DFT results

According to DFT-PBEsol, the Mg₂ZnO₃(0 0 1) surface (#71) (17.9 Å film) has a γ_surf of 2.20 J/m^2.
At the PBEsol0 level, Ta_Zr in Cs₂ZrI₆ (#225) (1 in 4) (remark: doubtful: the cells may be in different spin or electronic states, so their differences needn't come from the stated change) shows a calculated largest E_g near the Fermi energy of 1.960 eV.
At the SevenNet-l3i5 (machine-learned potential) level, Hf₄Zr₃ScSi₄Ge₄ (#8) shows a volume of 18.2 Å³ per atom.
According to PBE+D3(BJ), a 2D sheet of MoReS₄ (#12) (2 layers) has an energy of cleavage of 0.60 J/m^2.
According to HSE06+D3(BJ), the (11-20) surface of HgZnSeTe (P3m1) (4.3 Å film) has an electron affinity χ of 3.41 eV.
According to DFT-PBE, WTiO₄ (#14) has a volume of 11.1 Å³ per atom.
According to DFT-PBEsol, In_Ge (site 3 of 6) in Ge₆SiC (#156) (1 in 24) has a substitution energy E_sub of 0.97 eV.
At the DFT-PBE level, V_C⁰ (site 2 of 2) in ZrTa₂C₃ (#71) (30-atom cell, from the pure elements) shows an E_form of 0.45 eV.
At the PBE+D3(BJ) level, Te_S⁰ (site 1 of 4) in TiMo₃S₄Te₄ (#156) (36-atom cell, from the pure elements) shows an E_form of 0.74 eV.
At the optB88-vdW level, WMoS₄ (#6) shows a ΔE_f of -1.06 eV/atom.
At the hybrid DFT (HSE06) level, a neutral S-on-Se antisite (next to 3 Sc) in ScVS2Se2 (P3m1) (24-atom cell) shows a cell spin magnetic moment of 3.306 μB and a maximum spin magnetic moment on a single atom of 1.105 μB.
According to HSE06@PBE, GaAl₂N₃ (#8) has a calculated largest E_g near the Fermi energy of 4.470 eV and a calculated energy of the lowest unoccupied state relative to the highest occupied state of 4.470 eV. In experiments on GaAl2N3 (alloy, P63mc), the band gap is 4.87 eV (film, optical transmittance and reflectance).
At the DFT-PBE level, the TiNiSi₄(112̄0) surface (#166) (7.3 Å film) shows a mean nearest-neighbor separation of 2.346 Å, a distance between the top and bottom atomic planes of the slab of 5.546 Å and a shortest interatomic distance of 2.279 Å.
At the DFT-PBEsol level, GeZrO₄ (#65) shows a calculated E_g of 1.37 eV.
At the PET-OMAD-S (machine-learned potential) level, the (001) surface of PtPdSe4 (P21/c) (8.9 Å film) shows a γ_surf of 0.60 J/m^2.
According to DFT-PBEsol, the (100) surface of Zr2N (P42/mnm) (8.1 Å film) has an E_vac − E_F of 3.34 eV.
At the MACE-MPA-0 (machine-learned potential) level, CoCu3 (Cmcm) shows a volume of 11.8 Å³ per atom.
At the hybrid DFT (HSE06) level, HfGeSi4N8 (Pm) shows a calculated E_g of 4.18 eV.
At the r²SCAN+D3(BJ) level, WMoTe₂SSe (#1) shows a calculated largest E_g near the Fermi energy of 0.796 eV and a calculated energy of the lowest unoccupied state relative to the highest occupied state of 0.796 eV.
At the DFT-PBEsol level, the GeC(112̄0) surface (#166) (16.3 Å film) shows an E_vac − E_F of 4.49 eV.
According to HSE06@PBE, the GaAlBAs₃(112̄0) surface (#156) (9.6 Å film) has an electron affinity χ of 4.11 eV.
According to PET-OMat-S (machine-learned potential), MgZn₄SeTe₄ (#44) has a VRH shear modulus G of 19.63 GPa and a VRH-averaged elastic modulus E of 51.00 GPa.
At the DFT-PBEsol level, Cu₆SeS₅ (#156) shows a near-Fermi-level density of states (DOS, window half-width ≈ 0.4 eV) of 0.313 states/eV per atom.
At the hybrid DFT (HSE06) level, O_N (next to 3 Si and 1 Zn) in ZnSiN₂ (#156) (1 in 18) (remark: doubtful: the moment doesn't fit the electron count, so bands are partly filled on this k-mesh) shows a calculated largest E_g near the Fermi energy of 1.065 eV, a calculated energy of the lowest unoccupied state relative to the highest occupied state of 0.000 eV, a cell spin magnetic moment of 0.500 μB and a maximum spin magnetic moment on a single atom of 0.013 μB.
According to SevenNet-l3i5 (machine-learned potential), V_Zr⁰ in Hf₃Zr₂N₅ (#12) (30-atom cell, from the pure elements) has an E_form of 2.75 eV.
According to DFT (LDA), a 2D sheet of ZnWO₄ (#15) (2 layers) has an ionization potential (IP) of 7.79 eV.
According to HSE06@PBE, a 2D sheet of α-PbO (4 layers) has an electron affinity χ of 2.48 eV.
At the DFT (LDA) level, In_Ge (site 4 of 6) in SnGe₆Pb (#156) (1 in 24) shows a near-Fermi-level density of states (DOS, window half-width ≈ 0.4 eV) of 0.135 states/eV per atom.
According to DFT-PBEsol, the face-centered cubic Rh(1 1 1) surface (6.6 Å film) (remark: doubtful: the k-mesh, or the interpolation on it, may be too coarse) has a near-Fermi-level density of states (DOS, window half-width ≈ 0.2 eV) of 1.630 states/eV per atom.
According to DFT (LDA), a sheet of HfSSe has an ionization potential (IP) of 5.83 eV.
At the PET-OMat-S+D3(BJ) (machine-learned potential) level, a 2D sheet of W₂MoS₃Se₃ (#8) (1 layer) shows an energy of cleavage of 0.52 J/m^2.
According to DFT (LDA), PbI₂ (#64) has an effective mass of electrons of 0.30 m₀.